Computed values

According to r2SCAN+rVV10, ScPtIn (P-62m) has a V/N of 19.2 A^3/atom.
At the r2SCAN level, HfNb8B12 (Immm, orthorhombic) shows a V/N of 10.6 A^3/atom.
At the r2SCAN+rVV10 level, K4SiO4 (potassium orthosilicate) (P2_1/c, monoclinic) shows a V/N of 17.1 A^3/atom. Measurements on it find a volume of 17.59 Å³/atom (diffraction).
According to r2SCAN+rVV10, InSn2Ge4Te8 (P-1, triclinic) has a V/N of 31.5 A^3/atom.